Calculated properties

| crystal | symmetry | system | functional | remark | result | measured |
|---|---|---|---|---|---|---|
| Zn$_2$HfSc | - | thin film exposing the (110) face, roughly 9 Å in thickness, outermost Hf sites occupied by Ag | optB88-vdW | - | calculated energy gap 0.0 eV | - |
| corundum-type V2O3 | R-3c | Pt substituting for V, 1 in 16 | DFT-PBEsol | doubtful | substitution energy E$_{sub}$ 6.1 eV | - |
| Ga$_2$In$_2$SSe$_3$ | P1, No. 1 | - | DFT (LDA) | - | calculated width of the largest electronic gap close to E$_F$ 0.459 eV; calculated gap between the highest occupied and lowest unoccupied levels 0.459 eV | - |
| inverse Heusler AlCoMn$_2$ | F$\bar{4}$3m, No. 216 | - | DFT-PBEsol | doubtful | cell parameter a 5.646 Å; ρ 7.226 g/cc; mean nearest-neighbour distance 2.445 Å; average nearest-neighbor distance around Co (CN = 8) 2.445 Å | a = 5.798 Å (polycrystal, powder X-ray diffraction) |
| Al$_2$InSc$_2$N$_5$ | Imm2, No. 44 | neutral In$_{Sc}$ defect (site 2 of 2), 50-site supercell, all Δμ = 0 relative to the elemental phases | DFT-PBEsol | - | formation energy E$_f$ 4.9 eV | - |
| orthorhombic BaPdAuGe2 | No. 67 | Sr at the Ba position, 1 in 6 | DFT-PBEsol | - | density of electronic states g(E) within roughly 0.4 eV on either side of the Fermi level 0.492 states/eV per atom | - |
| InZr$_2$S$_4$ | P2/m, No. 10 | neutral In$_{i}$ defect, 28 atoms/cell | DFT-r2SCAN | - | density of electronic states g(E) within roughly 0.4 eV on either side of the Fermi level 0.349 states/eV per atom | - |
| In$_5$N$_2$PAs$_2$ | Imm2, No. 44 | (100) face, 3.9 Å thick film | SevenNet-0 (machine-learned potential) | - | E$_{surf}$ 0.4 J m-2 | - |
| Zn$_4$PdY | F$\bar{4}$3m, No. 216 | Fe$_{Pd}$ defect, sublattice concentration 1/4 | HSE12s | - | density of electronic states g(E) within roughly 0.4 eV on either side of the Fermi level 0.339 states/eV per atom; spin polarization around the Fermi energy 2.71 %; cell spin magnetic moment 1.39 μ_B; maximum atom-resolved spin moment 3.368 μ_B | - |
| InAgY$_4$ | P4/mmm, No. 123 | (110) face, 5.0 Å thick film | DFT-PBEsol | - | E$_{surf}$ 1.0 J m-2 | - |
| In2TeSe | - | neutral In vacancy (next to 1 In and 3 Te) in a sheet, 36-atom cell | DFT-PBEsol | doubtful | vacuum work function 5.6 eV | - |
| TaNb2W8 | C2/m | (001) surface, 13.7 Å film | HSEsol | - | calculated energy gap 0.0 eV | - |
| Zn$_2$HgS$_3$ | - | thin film exposing the (11$\bar{2}$0) face, around 8 Å in thickness, indices relative to the ordered structure's axes, outermost S exchanged for Se | HSEsol | - | IP 6.5 eV | - |
| Al$_3$InP$_4$ | Pm, No. 6 | - | DFT-HSE06 | - | calculated width of the largest electronic gap close to E$_F$ 2.275 eV; calculated gap between the highest occupied and lowest unoccupied levels 2.275 eV | - |
| L12 titanium trialuminide | - | Ni$_{Ti}$ defect, dopant: Ni, 25% | rMS-RPBEl | - | density of electronic states g(E) within roughly 0.4 eV on either side of the Fermi level 0.417 states/eV per atom | - |
| LaRuPd2Al4 | R-3m | neutral Al-on-La antisite, 32-atom cell, from the pure elements | DFT-HSE06 | doubtful: it includes the strain energy of another functional's geometry | formation energy E$_f$ 3.3 eV | - |
| lead sulfite (PbSO$_3$) | P2$_1$/m, No. 11 | - | MACE-MPA-0 (machine-learned potential) | - | volume per atom 16 Å^3/atom | volume 14.77 Å³/atom (diffraction) |
| 1T-platinum diselenide | - | Re$_{Pt}$ defect, sublattice concentration 1/9 | SCAN+rVV10 | - | density of electronic states g(E) within roughly 0.4 eV on either side of the Fermi level 0.145 states/eV per atom; spin polarization around the Fermi energy -33.52 %; cell spin magnetic moment 2.986 μ_B; maximum atom-resolved spin moment 2.233 μ_B | - |
| Ni$_7$Mo$_6$ | R$\bar{3}$m, No. 166 | - | DFT-HSE06 | doubtful: it includes the strain energy of another functional's geometry | heat of formation 0.2 eV per atom | - |
| InBiCu$_2$Se$_4$ | I$\bar{4}$2m, No. 121 | Ti$_{Bi}$ defect, sublattice concentration 1/4 | r2SCAN+D3(BJ) | - | cell spin magnetic moment 1 μ_B; maximum atom-resolved spin moment 0.881 μ_B | - |
| double perovskite RuLa$_2$NaO$_6$ | - | Li$_{Na}$ defect, sublattice concentration 1/4 | DFT-HSE06 | not the ground state | calculated width of the largest electronic gap close to E$_F$ 2.415 eV; calculated gap between the highest occupied and lowest unoccupied levels 2.415 eV; cell spin magnetic moment 12 μ_B; maximum atom-resolved spin moment 1.830 μ_B | - |
| Al$_3$PdRh$_2$Zr$_3$ | P$\bar{6}$2m, No. 189 | (10$\bar{1}$0) face, 18.5 Å thick film | rev-vdW-DF2 | - | density of electronic states g(E) within roughly 0.2 eV on either side of the Fermi level 0.665 states/eV per atom | - |
| trimolybdenum phosphide (Mo$_3$P) | C2, No. 5 | S$_{P}$ defect, sublattice concentration 1/8 | DFT-r2SCAN | - | cell parameter a 10.89 Å; b lattice parameter 9.822 Å; unit cell dimension c 4.817 Å; mean dopant-site bond length (CN = 8) 2.469 Å; ΔV/V (per-atom volumes) -0.131 % | - |
| Ga$_5$In$_2$P$_3$Sb$_4$ | P1, No. 1 | Mg$_{Ga}$ defect (site 3 of 5), sublattice concentration 1/15 | DFT-PBEsol | - | substitution energy E$_{sub}$ 0.4 eV | - |